At the r2SCAN meta-GGA level, neutral V_Bi (6-fold site) in intermetallic Au₂Bi₃ (P6₃/mmc) (supercell of 30 atoms) shows a D(E) averaged from about 0.4 eV below to about 0.4 eV above EF of 0.425 states/eV per atom. According to revM11, the vanadium oxide V₃O₇ (Pmmn) has a largest on-site spin moment of 1.022 μ_B. At the SOGGA level, a neutral Ne interstitial in HfZr6In (P-6m2) (24-atom cell, from the pure elements) (remark: doubtful: it includes the strain energy of another functional's geometry) shows an E_form of 4.00 eV. According to GW (G0W0 from r2SCAN), the copper niobium oxide Cu₃Nb₂O₈ (P1̄) (remark: not the ground state) has a theoretical largest spacing between adjacent energy levels near the Fermi level of 2.716 eV and a theoretical energy of the lowest unoccupied state relative to the highest occupied state of 2.716 eV. In the lab, Cu3Nb2O8 (P-1) shows a band gap of 2.5 eV (film, 145 nm, 295 K, UV-vis absorption edge).